First-principles data

At the PBEsol level, V6PtPd (Pm-3) (-1.5% biaxial strain in the (001) plane) shows a crystal density of 9.582 g/cm3, an average nearest-neighbour interatomic distance of 2.414 Å, a d_min(Pd–first shell) of 2.623 Å, a longest Pd bond length in the first coordination shell of 2.668 Å and a (001) out-of-plane strain of 1.062 %.
At the PBEsol level, Sn2NiPd (Pmn2_1, no. 31) shows a volume of 17.7 A^3/atom.
At the r²SCAN level, Tl3Br2I (P-6m2, no. 187) (+0.5% [0001] uniaxial strain) shows a theoretical minimum direct band gap of 2.088 eV.
Experiment gives LiZnPO4 (Cc) a volume of 11.97 Å³/atom (diffraction). At the PBEsol level, lithium zinc phosphate (I-4, no. 82) shows a volume of 11.9 A^3/atom.
According to PBE, ordered Na0.25Li0.75H (Pmmm, no. 47) (-0.75% equibiaxial strain in (100)) (remark: without LO-TO splitting) has an ω_max(Γ) of 1154 cm^-1.
At the PBEsol level, Fe3Ni2Rh (P3m1, no. 156) shows a magnetic moment of 1.72 μB per atom.
Measurements on LiI (Fm-3m) at ambient pressure find a band gap of 6.0 eV. According to PW91, NaCl-type lithium iodide (pressurized to 1 GPa) has a theoretical minimum direct band gap of 4.470 eV.
According to HSE06, ordered Hf0.5Zr0.5O2 (Cmmm, no. 65) (+1% equibiaxial strain in (001)) has a theoretical energy gap of 5.13 eV.
According to PBE+D3, cesium selenide (P6_3/mmc, no. 194) has a Voigt–Reuss–Hill shear modulus of 8.09 GPa, a Young's modulus (Voigt–Reuss–Hill average) of 20.56 GPa, an elastic stiffness constant C11 of 29.40 GPa, an elastic stiffness constant C12 of 17.51 GPa and an elastic stiffness constant C13 of 6.19 GPa.
According to PBE, Ta2PAsO10 (Pm, no. 6) (pressurized to 10 GPa) has a unit cell dimension a of 3.867 Å, a b-axis lattice constant of 3.590 Å, a c-axis length of 11.97 Å, a crystal density of 6.274 g/cm3, an average nearest-neighbour interatomic distance of 1.748 Å and an average distance from the P site to its 6 nearest neighbors of 1.824 Å.
According to PBEsol, HfTi4V2N7 (R3m) (-2.25% biaxial strain in the (0001) plane) has a volume of 9.1 A^3/atom.
According to PBE, Mn3Co3Sn2 (Amm2) (-3% biaxial strain in the (001) plane) has a volume of 13.4 A^3/atom.
At the PET-OMAD-S (machine-learned potential) level, ZnTi2N2 (P4mm, no. 99) shows an E_form of -0.93 eV per atom.
According to BLYP, HfZr2GeO8 (Cm, no. 8) (in the Zr2TiGeO8 lattice) (remark: doubtful) has an average electron effective mass of 1.13 m₀.
According to PBE, MnO2 (P42nm) (-2% biaxial strain in the (001) plane) has a magnetic moment of 0.00 μB per atom.
At the PBEsol level, LiNbO3-type zinc metastannate (-2% [11-20] uniaxial strain) shows a mean transverse normal strain of 0.699 %.
At the mBJ level, ordered PbZr0.5Ti0.5O3 (P4/mmm, no. 123) (remark: doubtful) shows an average electron effective mass of 0.99 m₀.
At the PBE level, vacancy-ordered double perovskite rubidium hexabromoplatinate (Fm-3m, no. 225) shows an average electron effective mass of 0.57 m₀.
According to PBEsol+D3(BJ), GaAlN2 (P3m1) has a volume of 11.0 A^3/atom.
At the PBEsol level, Cu7InO4 (P2/m, no. 10) shows an E_form of -0.40 eV per atom.
According to LDA, ordered Sn0.5Ge0.5N (I-42d, no. 122) (pressurized to 6 GPa) has a density of states N(E) averaged over approximately EF ± 0.2 eV of 0.018 states/eV per atom.
According to revTPSS, a two-dimensional structure of YSnSbTe4 (in the SnBiSbTe4 lattice) has a theoretical energy gap of 0.63 eV.
Experiment gives Ge (Fd-3m) at ambient pressure a volume of 22.64 Å³/atom (298 K, diffraction). According to PBE, Ge (Im-3m) (at 0.5 GPa) has a volume of 19.1 A^3/atom.
According to PBEsol, BVO4 (I-4) has a wavenumber of the lowest-lying optical phonon at the Brillouin zone centre (negative if imaginary) of 80.84 cm^-1, a mean high-frequency relative permittivity of 3.549, an orientationally averaged refractive index in the long-wavelength limit of 1.884 and a ne − no of 0.002.